crystal, symmetry, system, method, remark, work function [eV], lab value
orthorhombic Sn₈AuPd (010), C222, 17.3 Å film, DFT-PBEsol, -, 4.06, -
Al2CS, R3m, "(11-20) surface, 5.1 Å film", DFT-PBEsol, -, 3.67, -
TiN (110), -, 9.0 Å film, rVV10, -, 3.39, TiN (Fm-3m): work function 3.74 eV
WNbGe₂Si₂, -, "slab model of the (100) surface, about 12 Å thick (on the ordered crystal's own axes), with Pt for the outermost Ge", DFT (LDA), -, 5.07, -
trigonal HfSeTe, P3m1, "atomically thin sheet, 2 layers", DFT (LDA), doubtful, 5.11, -
L12 Ni₃Pt (111), Pm3̄m, 4.2 Å film, DFT-PBE, -, 5.18, -
tetragonal Al₄La (100), I4/mmm, 4.3 Å film, DFT-PBE, -, 4.08, -
β-AlPt (110), -, 17.3 Å film, DFT (LDA), -, 4.80, -
L10 NiFe, P4/mmm, "(110) surface, 7.0 Å film", DFT-PBE, -, 4.31, -
tetragonal Nb₂CN (110), P4/mmm, 8.8 Å film, DFT-PBE, -, 3.44, -
WSi2, -, "(110) film, about 9 Å thick, with Mo for the outermost W", DFT-PBE, -, 4.24, -
ordered PtGe₀.₅Si₀.₅, -, "slab model of the (100) surface, about 8 Å thick ({110} on the underlying tetragonal axes)", DFT (LDA), -, 5.13, -
O3-CoLiO₂ (112̄0), -, 8.4 Å film, DFT-PBEsol, -, 4.37, CoLiO2 (R-3m): work function 4.36 eV (p-type)
orthorhombic AgCo₂Ir (110), Pmmm, 8.5 Å film, DFT-PBEsol, -, 5.10, -
orthorhombic V₂NbSi₆ (001), C222, 19.4 Å film, DFT-PBE, -, 4.23, -
orthorhombic CuTi (100), Pnma, 5.2 Å film, DFT-PBE, -, 3.52, -
trigonal Sn₂CuAuPd (112̄0), P3m1, 4.4 Å film, DFT-r2SCAN, -, 4.45, -
1H-AlCaSi (112̄0), P6̄m2, 8.4 Å film, PBE+D3, -, 4.32, -
Sr2CuO3, Immm, "(001) surface, 18.8 Å film", PBEsol+D3(BJ), -, 2.19, -
orthorhombic NiCoGeSi (010), Pmc2₁, 5.8 Å film, DFT-PBEsol, -, 4.37, -
Ta2Se, P4/nmm, "(100) surface, 6.7 Å film", RPBE, -, 3.52, -
cubic Cd₃Ca (111), Pm3̄m, 5.3 Å film, revPBE, -, 3.02, -
orthorhombic PdCoAs (001), Pnma, 10.4 Å film, DFT-PBEsol, -, 4.75, -
trigonal AlZnSrSi₂ (112̄0), P3m1, 8.3 Å film, DFT-PBE, -, 3.96, -
trigonal Hf₄SeS₃Te₄, P3m1, "atomically thin sheet, 2 layers", r²SCAN+rVV10, doubtful, 4.80, -
ThRhAl, P-62m, "(10-10) surface, 18.4 Å film", DFT-r2SCAN, -, 2.84, -
trigonal ZrOS, P3m1, "atomically thin sheet, 3 layers", rev-vdW-DF2, doubtful, 3.29, -
orthorhombic Cu₂MgO₃ (010), Pmmn, 19.0 Å film, DFT-PBE, -, 5.47, -
bcc Fe (110), Im3̄m, 9.9 Å film, DFT-PBE, -, 4.88, work function 5.12 eV ((110) face)
AuIn2Sb2, P2/c, "(001) surface, 8.6 Å film", DFT-r2SCAN, -, 4.27, -
hexagonal PdCo (112̄0), P6̄m2, 7.9 Å film, DFT-PBEsol, -, 4.72, -
PdIn2, -, "(010) film, about 7 Å thick ({100} on the underlying tetragonal axes), with Sn for the outermost In", DFT-PBEsol, -, 4.30, -